{"compound": "rutile titanium(IV) oxide", "system": "(100) biaxial strain, ε = +1.5%", "method": "rigid-ion Morse (force field)", "remark": "without LO-TO splitting", "highest zone-center phonon [cm⁻¹]": 864, "experiment": "unstrained TiO2 (P42/mnm): highest zone-centre phonon = 828 cm⁻¹ (300 K, polarised Raman)"}
{"compound": "Cd7 Hg1 S6 Se2", "space_group": "Cm, no. 8", "method": "DFT-LDA", "formation energy [eV per atom]": -0.6}
{"compound": "delta-TiCu", "space_group": "P4/mmm", "system": "+3.6% uniaxial strain along [100]", "method": "vdW-DF-cx", "lowest optical phonon at the zone centre (negative if imaginary) [cm⁻¹]": 198.9}
{"compound": "C1 N1 Zr2", "space_group": "R3̄m, no. 166", "method": "MACE-MPA-0 (machine-learned potential)", "volume [Å³ per atom]": 13}
{"compound": "ceria (ceric oxide)", "space_group": "Fm3̄m, no. 225", "method": "HSE", "computed band gap [eV]": 3.4, "experiment": "band gap = 3.23 eV (fluorite, diffuse reflectance)"}
{"compound": "Pt2PdNiSi4", "space_group": "Pm", "method": "PET-OMat-S (machine-learned potential)", "formation energy [eV per atom]": -0.6}
{"compound": "BaSrGe2O6", "space_group": "P4/mmm", "method": "DFT-LDA", "density of states within about 0.2 eV of the Fermi level [states/eV per atom]": 0.032}
{"compound": "ordered HgSe₀.₈Te₀.₂", "space_group": "I4̄m2, no. 119", "method": "GGA-PBE", "formation energy [eV per atom]": -0.2}
{"compound": "ordered Hf₀.₇₅Zr₀.₂₅O₂", "space_group": "P4̄m2, no. 115", "system": "(110) biaxial strain, ε = +0.8%", "method": "PET-OMat-S (machine-learned potential)", "volume [Å³ per atom]": 11}
{"compound": "Se4 Sn1 Zr1", "system": "2D sheet", "method": "GGA-PBEsol", "lattice constant a [Å]": 3.716, "lattice constant b [Å]": 6.667, "mean distance to the nearest neighbour [Å]": 2.681, "height between the outermost atoms [Å]": 3.195}
{"compound": "TiCo2Al2", "space_group": "I4mm", "system": "+2% uniaxial strain along [100]", "method": "GGA-PBE", "density of states within about 0.2 eV of the Fermi level [states/eV per atom]": 0.758}
{"compound": "Ba2 O6 Sn1 Ta1", "space_group": "P4/mmm, no. 123", "method": "SevenNet-l3i5 (machine-learned potential)", "remark": "without LO-TO splitting", "highest zone-center phonon [cm⁻¹]": 637}
{"compound": "ordered AlSe₀.₅S₀.₅", "space_group": "P3̄m1, no. 164", "method": "DFT-LDA", "remark": "without LO-TO splitting", "highest zone-center phonon [cm⁻¹]": 481}
{"compound": "ordered PbS₀.₂Se₀.₈", "space_group": "R3m, no. 160", "method": "DFT-LDA", "formation energy [eV per atom]": -0.3}
{"compound": "Mo2S3Se", "space_group": "Pmm2", "system": "+1.2% biaxial strain in the (010) plane", "method": "DFT-LDA", "computed smallest direct gap [eV]": 1.184}
{"compound": "Co1 Ge4 Ni3", "space_group": "Pm, no. 6", "system": "(001) in-plane biaxial strain of -3.6%, no out-of-plane cell relaxation", "method": "GGA-PBEsol", "density of states within about 0.2 eV of the Fermi level [states/eV per atom]": 0.293, "energy relative to the unstrained cell [meV/atom]": 45.27, "mean in-plane stress, positive in tension [GPa]": -16.86}
{"compound": "Al1 Ga1 In1 P3", "space_group": "P3m1, no. 156", "method": "PET-OMAD-S+D3(BJ) (machine-learned potential)", "volume [Å³ per atom]": 21}
{"compound": "beta′-CuZn", "method": "GGA-PBEsol", "remark": "doubtful", "shear modulus (Hill average) [GPa]": 38.06, "Young's modulus (Hill average) [GPa]": 104.7, "elastic constant C11 [GPa]": 147.0, "Poisson's ratio (Hill average)": 0.375, "experiment": "shear modulus = 36.9 GPa (298 K, Hill average of single-crystal elastic constants, ultrasonic), C11 = 129.1 GPa (bcc, single crystal, ordered), Poisson's ratio = 0.356 (298 K, adiabatic, Hill average of single-crystal elastic constants, ultrasonic); CuZn (bcc): Young's modulus = 98.067 GPa (polycrystal)"}
{"compound": "β1-Cu₃Al", "method": "r²SCAN", "density of states within about 0.2 eV of the Fermi level [states/eV per atom]": 0.254, "mean Fermi velocity [10⁵ m/s]": 12.33, "energy relative to the Pmmm structure [meV/atom]": -30.94}
{"compound": "InGaO3", "space_group": "C2/m", "method": "HSE06@PBE", "computed band gap [eV]": 3.1, "experiment": "band gap = 3.3 eV (β-Ga2O3 type, approximate)"}
{"compound": "Co3 Pd1 Si4", "space_group": "R3, no. 146", "method": "WC", "computed band gap [eV]": 0.0}
{"compound": "ordered Ga₀.₅Al₀.₅P", "space_group": "R3m, no. 160", "system": "(0001) biaxial strain, ε = +1.2%", "method": "GGA-PBEsol", "lattice constant a [Å]": 3.903, "lattice constant c [Å]": 18.78, "density [g/cm³]": 3.189, "mean distance to the nearest neighbour [Å]": 2.365, "shortest distance from Ga to its first shell of neighbours [Å]": 2.363, "longest distance from Ga to its first shell of neighbours [Å]": 2.381}
{"compound": "cubic perovskite lead(II) titanate", "system": "initialized in Pm-3m symmetry", "method": "r²SCAN", "lattice constant a [Å]": 3.940, "density [g/cm³]": 8.230, "mean distance to the nearest neighbour [Å]": 2.133, "shortest distance from Pb to another atom [Å]": 2.786, "experiment": "a = 3.964 Å (cubic perovskite, cubic phase); PbTiO3 (tetragonal perovskite, P4mm): density = 7.97 g/cm³"}
{"compound": "VNbSi2", "space_group": "Pmmm", "method": "MACE-MPA-0 (machine-learned potential)", "formation energy [eV per atom]": -0.3}